Computed values

HfRuP (P-62m)
functional: DFT-r2SCAN
volume: 14.9 Å³/atom

Zn2AlSiP4 (I-42m)
functional: DFT-r2SCAN
volume: 19.5 Å³/atom

ThB12 (thorium dodecaboride) (Fm-3m)
functional: DFT-r2SCAN
volume: 8.4 Å³/atom

LaCu4PO (P-3)
functional: r2SCAN+rVV10
volume: 14.6 Å³/atom

D022 niobium trialuminide
functional: DFT-r2SCAN
volume: 15.8 Å³/atom

Sr2RhAu (Fm-3m)
functional: DFT-r2SCAN
volume: 25.4 Å³/atom

K2AgAsBr6 (Fm-3m)
functional: r2SCAN+rVV10
volume: 31.0 Å³/atom

La3Y3Ir2 (P21/m)
functional: DFT-r2SCAN
volume: 29.6 Å³/atom

PdPtCu2 (P-6m2)
functional: DFT-PBEsol
volume: 13.3 Å³/atom

La3Mg2In (P-3m1)
functional: DFT-r2SCAN
volume: 31.2 Å³/atom

ScPdZn (P-62m)
functional: DFT-r2SCAN
volume: 17.1 Å³/atom

HfSeS (R3m)
functional: r2SCAN+D4
volume: 24.8 Å³/atom

LiSbBr4 (Pnna)
functional: r2SCAN+rVV10
volume: 31.5 Å³/atom

HgGe(BO3)2 (R-3)
functional: DFT-r2SCAN
volume: 10.0 Å³/atom

In2SnI4 (Cmmm)
functional: r2SCAN+rVV10
volume: 44.5 Å³/atom

CaCdPb2 (P4/mmm)
functional: DFT-PBEsol
volume: 27.6 Å³/atom

Lu2ZrF10 (P21)
functional: DFT-r2SCAN
volume: 16.1 Å³/atom

Li2TiO3 (lithium metatitanate) (Pmmn)
functional: DFT-HSE06
volume: 8.6 Å³/atom
experimental value: Li2TiO3 (C2/c): volume 8.86 Å³/atom (diffraction)

Rb2SrCl4 (I4/mmm)
functional: r2SCAN+D3
volume: 36.7 Å³/atom

BiCl3 (R-3)
functional: r2SCAN+D4
volume: 31.7 Å³/atom
experimental value: BiCl3 (Pna21): volume 27.58 Å³/atom (diffraction)

ZrRhSi (Pnma)
functional: DFT-r2SCAN
volume: 16.0 Å³/atom

defect chalcopyrite zinc indium selenide
functional: DFT-r2SCAN
volume: 27.5 Å³/atom
experimental value: volume 26.60 Å³/atom (diffraction)

Li2Cu3H (P-3m1)
functional: optB86b-vdW
volume: 10.4 Å³/atom

Cu2SiSe3 (Imm2)
functional: DFT-r2SCAN
volume: 20.7 Å³/atom

ScAg2 (I4/mmm)
functional: DFT-PBEsol
volume: 18.0 Å³/atom

Ti4C3O (Pm-3m)
functional: DFT-r2SCAN
volume: 10.0 Å³/atom

NaNi2As2 (I4/mmm)
functional: DFT-r2SCAN
volume: 16.1 Å³/atom

Nb2VRu (P4/mmm)
functional: DFT-PBE
volume: 15.8 Å³/atom

GaAl4GeSb4 (I-4)
functional: DFT-r2SCAN
volume: 28.1 Å³/atom

Na6LiP5O16 (Cc)
functional: r2SCAN+rVV10
volume: 13.3 Å³/atom

CsGeBr3 (cesium tribromogermanate) (Amm2)
functional: r2SCAN+rVV10
volume: 34.6 Å³/atom

LaBiNb2O8 (C2)
functional: DFT-PBEsol
volume: 13.3 Å³/atom